Computed values

NbTa2TiO8 in P-1, no. 2 by MACE-MPA-0 (machine-learned potential) → bulk modulus 213 GPa
AlBN2(11-20) in P3m1, no. 156, 7.1 Å film by PW91 → electron affinity 2.50 eV
Hg2AsI in R3m, no. 160 by PBEsol → density of states within about 0.2 eV of the Fermi level 0.095 states/eV per atom
TiWC in P3m1, Mg substituting for Ti, 1 in 9 by PBEsol → density of states within about 0.4 eV of the Fermi level 0.494 states/eV per atom
MgCdZn2O4 in Pm, no. 6, phosphorus dopant on an oxygen site (next to 1 Cd, 2 Mg and 1 Zn), 1 in 16 by AM05 → net spin moment of the cell 1 μB, largest spin moment on one atom 0.391 μB
HgZnSeTe in Pmm2, no. 25, bromine dopant on a tellurium site, 1 in 8 by LDA (remark: doubtful: it includes the strain energy of another functional's geometry) → substitution energy -0.19 eV
zirconium titanate(001) in P2/c, no. 13, 7.6 Å film by HSE06 → calculated smallest direct gap 3.973 eV; vs measured: bulk ZrTiO4 (alloy, Pbcn): band gap = 3.65 eV (diffuse reflectance at room temperature)
gallium phosphate in I-4, no. 82, vanadium dopant on a phosphorus site, 1 in 5 by PBE → substitution energy -0.05 eV
YRh5 in P6/mmm, no. 191 by LDA (remark: doubtful: it includes the strain energy of another functional's geometry) → energy of formation -0.26 eV/atom
WP in P-6m2, O substituting for P, 1 in 18 by PBEsol → lattice constant a 3.187 Å, lattice constant c 3.219 Å, mean distance from the doped site to its 6 nearest neighbours 2.453 Å, change in volume per atom -0.664 %
Sb4SeTe5 in C2/m, no. 12, nanosheet, 2 layers by rev-vdW-DF2 → electron affinity 4.66 eV
pentalithium aluminate(010) in Pmmn, no. 59, 6.4 Å film by WC → ionization energy 4.73 eV
alpha-silicon nitride, neutral nitrogen interstitial, 28-atom cell by PBEsol+D3 → net spin moment of the cell 1 μB, largest spin moment on one atom 0.444 μB
zinc-blende cadmium oxide(110), 10.9 Å film by r2SCAN+D4 → electron affinity 5.23 eV
aluminum bromide in C2/m, no. 12 by HSE06@PBE → calculated smallest direct gap 4.862 eV
Sc2InN3 in Immm, (010) surface, 4.6 Å film by HSE06 → calculated band gap 2.54 eV
antifluorite dirhodium phosphide(111), 19.0 Å film by PBEsol → surface energy 1.82 J/m2
GeBi2Te4, Br substituting for Te (next to 6 Bi) in a sheet, under +3% of biaxial strain in its plane, 6.25% Br by PBE → calculated gap between filled and empty levels 0.000 eV
beta-germanium nitride, neutral copper interstitial, 28-atom cell, N-rich by MACE-MPA-0+D3(BJ) (machine-learned potential) → defect formation energy 2.03 eV
CrWB2(010) in Amm2, no. 38, 7.6 Å film by rVV10 (remark: doubtful) → calculated band gap 0.00 eV
BiSb3S3Te3 in Cm, no. 8, nanosheet, 1 layer by r2SCAN+D3(BJ) → calculated smallest direct gap 1.111 eV
ThBi2 in P4/nmm, no. 129 by r2SCAN → calculated band gap 0.00 eV
magnesium alanate in P-3m1, no. 164, nanosheet, 3 layers by LDA → calculated band gap 4.17 eV
monoclinic HfO2 in P21/c, (001) surface, 5.2 Å film by PBE → mean distance to the nearest neighbour 1.984 Å, distance between the film's outermost nuclei 4.480 Å, shortest distance between two atoms 1.973 Å
B27 titanium monosilicide(010), 5.4 Å film by PBEsol → surface energy 2.18 J/m2
NbSiC2 in P63mc, no. 186 by PBEsol → density of states within about 0.4 eV of the Fermi level 0.383 states/eV per atom
CSi7 in P3m1, no. 156 by PBEsol → lattice constant a 3.638 Å, lattice constant c 12.22 Å, density 2.473 g/cm³, mean distance to the nearest neighbour 2.181 Å, shortest distance between two atoms 1.925 Å
chromium(III) chloride, nanosheet by PBE+rVV10L+U → ionization energy 7.42 eV
CdZnO2 in P3m1, no. 156 by PBE → calculated gap between filled and empty levels 0.028 eV, calculated widest gap near the Fermi level 0.341 eV
GeSi2O6 in C2, no. 5, aluminum dopant on a silicon site, 1 in 8 by r2SCAN → lattice constant a 8.686 Å, lattice constant b 4.952 Å, lattice constant c 5.503 Å, mean distance from the doped site to its 4 nearest neighbours 1.736 Å, change in volume per atom 1.879 %
AlPO4 in I-4, (100) surface, 5.1 Å film by HSE06@PBE → electron affinity 2.53 eV
WMoTe4 in Pmmn, no. 59, nanosheet, 2 layers by HSE06@PBE → ionization energy 4.81 eV